Computed values

orthorhombic Au4 Cu3 Ni1 in Pmmm | HISS (remark: doubtful: it relaxed to a cell whose proportions differ from the given one's by over 8%) | volume per atom: 14.5 Å3/atom
hexagonal Al2 Ba1 Ga2 O7 in P6₃/m, at 6 GPa | r2SCAN+rVV10+SOC | volume per atom: 11.7 Å3/atom
Ag12Al5In in P-62m | MACE-MPA-0 (machine-learned potential) | volume per atom: 17.3 Å3/atom
zinc blende HgTe | r2SCAN+D3(BJ) | volume per atom: 34.9 Å3/atom; vs experimental value: volume 33.70 Å³/atom (diffraction)
trigonal F6 Pt1 Tl2 in P3̄m1 | PET-MAD-S 1.6 (machine-learned potential) | volume per atom: 16.4 Å3/atom
ferroelectric orthorhombic HfO₂ | r²SCAN | volume per atom: 11.0 Å3/atom; vs experimental value: HfO2 (P21/c): volume 11.53 Å³/atom (diffraction)
rhombohedral Bi1 Th1 in R3̄m | PBEsol | volume per atom: 30.0 Å3/atom
monoclinic O8 S1 Se1 Te2 in Cm | r²SCAN | volume per atom: 15.2 Å3/atom
trigonal Ga1 Na1 O8 W2 in P3̄m1 | PBEsol | volume per atom: 14.7 Å3/atom
cubic B12 Pu1 in Fm3̄m, under uniaxial strain of +3% in the [001] direction | MACE-MPA-0 (machine-learned potential) | volume per atom: 8.2 Å3/atom
cubic Br6 Ca1 Pb1 Tl2 in Fm3̄m | PET-OMAD-S (machine-learned potential) | volume per atom: 37.0 Å3/atom
trigonal Mo2 Re2 S3 Te5 in P3m1 | r2SCAN+rVV10 (remark: doubtful) | volume per atom: 22.6 Å3/atom
tetragonal Cd4 Ge3 N8 Si1 in P4̄ | HSE06 | volume per atom: 12.7 Å3/atom
tetragonal Au4 Ru1 Sc5 in P4/mmm | r²SCAN | volume per atom: 18.8 Å3/atom
monoclinic As1 Ba4 In4 P3 in Pm | PBEsol | volume per atom: 29.7 Å3/atom
trigonal C8 Hf1 Si3 W4 in P3m1, (0001) in-plane biaxial strain of +1.5% | r²SCAN | volume per atom: 12.5 Å3/atom
MgBeZn4S6 in Cm, +2% uniaxial strain along [100] | HSE06 | volume per atom: 19.5 Å3/atom
hexagonal Mg1 N2 V1 in P6₃/mmc | MS2 | volume per atom: 9.1 Å3/atom
hexagonal Hg1 K1 Rb1 Sb1 in P6̄m2 | r²SCAN | volume per atom: 38.9 Å3/atom
monoclinic B1 Cl5 Ge1 H3 P1 Si1 in P2₁/m, at 1 GPa | rVV10 | volume per atom: 21.3 Å3/atom
C7H9NO2S in P1, at 3 GPa | r2SCAN+D3(BJ) (remark: doubtful: the cell isn't fully relaxed) | volume per atom: 8.2 Å3/atom; vs experimental value: C7H9NO2S (P1) at ambient pressure: volume 10.14 Å³/atom (295 K, diffraction)
ScNi4In in F-43m | PBEsol+U | volume per atom: 13.1 Å3/atom
orthorhombic Ba2 Hf1 O1 S3 in Immm, (001) in-plane biaxial strain of -0.5% | r²SCAN | volume per atom: 23.9 Å3/atom
orthorhombic Au1 Pt7 Sn1 in Imm2 | MACE-MPA-0 (machine-learned potential) | volume per atom: 16.4 Å3/atom
cubic Hg1 Pb3 Te4 in P4̄3m | PBEsol | volume per atom: 43.3 Å3/atom
ZnInGeAs3 in Cm, +1.5% biaxial strain in the (001) plane | MACE-MPA-0 (machine-learned potential) | volume per atom: 26.0 Å3/atom
trigonal B2 Hf3 N1 in P3̄m1, under uniaxial strain of -2.4% in the [0001] direction | r²SCAN | volume per atom: 13.0 Å3/atom
cubic perovskite RbPbCl₃ | r2SCAN+SOC | volume per atom: 35.9 Å3/atom
tetragonal Fe1 Hf1 Si1 in P4/nmm | GAM (remark: doubtful: it relaxed to a cell whose proportions differ from the given one's by over 8%) | volume per atom: 14.2 Å3/atom
orthorhombic Ba1 O4 Sn1 Sr1 in Cmc2₁ | HSE06 | volume per atom: 15.6 Å3/atom
trigonal Bi1 Sb2 Y3 in P3̄m1 | PET-OMat-S (machine-learned potential) | volume per atom: 30.5 Å3/atom
orthorhombic Pd2 Pt2 Si1 in Cmmm | PBEsol | volume per atom: 15.0 Å3/atom